Simulation summary

Formula  Symmetry  Case  Functional  Remark  Computed band gap [eV]  experimental value
Na3WO4Cl  P4/nmm  on the r2SCAN structure  DD-r²SCANH with spin-orbit coupling  -  8.51  -
ZnNa2Ge2Se6  I4/mcm, No. 140  using the r2SCAN-rVV10 relaxed structure  G0W0@r²SCAN  -  2.81  ZnNa2Ge2Se6 (tetragonal): band gap 2.36 eV
wurtzite MgTe  -  using the r2SCAN-rVV10 relaxed structure  HISS  -  3.77  band gap 3.49 eV (β, wurtzite, direct)
iridarsenite (IrAs2)  P21/c, No. 14  -  r²SCANh  -  1.38  optical gap 1.0 eV (298 K, approximate)
lakargiite (ZrCaO3)  -  -  PBE0  -  6.43  -
PtSe2  P-3m1, No. 164  using the r2SCAN-rVV10 relaxed structure  HSE  it relaxed far from the starting structure  0.00  PtSe2 (1T, P-3m1): band gap 0.62 eV (film, bilayer, scanning tunneling spectroscopy)
Sr-åkermanite (MgSr2Si2O7)  P-421m, No. 113  -  HSE06+D3  -  6.47  optical gap 7.0 eV (roughly, between 10 K and room temperature, from the excitation spectra of Eu²⁺)
corundum-type Rh2O3  -  r2SCAN-optimized structure  evGW0  -  1.76  optical gap 1.22 eV (Rh2O3-I, corundum, indirect, weak transition near 830 nm, reflectance)
T′-Nd2CuO4  I4/mmm  on the r2SCAN+U structure  r²SCANh  4f levels left out  1.64  -
omeiite (OsAs2)  -  r2SCAN-optimized structure  G0W0@PBE  -  0.91  optical gap 0.9 eV (298 K, diffuse reflectance)
CsInCl3  I4/m  -  vdW-DF3-opt2  -  1.75  optical gap 2.9 eV (charge-ordered distorted double perovskite, 300 K, optical absorbance in diamond anvil cell)
NaSb  P21/c  -  r²SCAN+rVV10  -  0.69  band gap 0.82 eV
Pr2Te4O11  C2/c, No. 15  r2SCAN-optimized structure  HISS  4f levels left out  5.25  -
Sn3MgCs2Se8  P212121, No. 19  -  vdW-DF2  -  0.83  band gap 1.92 eV (orthorhombic)
KF  Fm-3m  on the r2SCAN structure  CAM-B3LYP  -  11.39  band gap 11.0 eV (rock-salt, approximate)
NdN  Fm-3m  -  HSEsol  4f levels left out  0.46  -
rock-salt UO  -  -  r²SCAN0  -  0.00  -
cubic Rb2TeI6  -  using the r2SCAN-rVV10 relaxed structure  G0W0@r²SCAN  -  2.20  Rb2TeI6 (P4/mnc): optical gap 1.43 eV (optical)
OsSb2  Pnnm, No. 58  r2SCAN-optimized structure  PBE0  -  1.46  band gap 0.2 eV
Ho2Ba3P4S16  Pbcn, No. 60  r2SCAN-optimized structure  r²SCAN0  4f levels left out  4.34  -
chalcopyrite AlCuTe2  -  -  GGA-PBE  -  1.00  band gap 2.06 eV
Ta2K3AsSe11  Cc, No. 9  -  AM05  -  1.15  -
sphalerite ZnTe  -  -  HSE  -  2.13  band gap 2.26 eV (bulk)
CuSO4  Pnma  -  PBE0  -  4.57  -
cubic BSb  -  r2SCAN-optimized structure  DD-r²SCANH with spin-orbit coupling  -  1.15  -
Ga3Nd3Ge2O10S3  P-62c, No. 190  -  rev-vdW-DF2  4f levels left out  3.01  -
beta-Ge3N4  P63/m  -  HSE06+D3  -  3.93  -
AsI3  R-3  on the r2SCAN+rVV10 structure  G0W0@HSE06  -  3.25  band gap 2.31 eV (90 K, indirect, optical absorption)
Bi2I4O13  P212121, No. 19  -  HSE06+D3  -  4.46  -
Ru2Si3  Pbcn  -  r²SCAN0  -  1.81  band gap 0.7 eV (low-temperature, thermal gap, approximate)
sulvanite-type NbCu3S4  -  -  r²SCANh  -  2.50  -
zircon-type ScPO4  -  -  rVV10  -  4.50  optical gap 7.5 eV (powder, exciton peak in VUV luminescence excitation spectrum)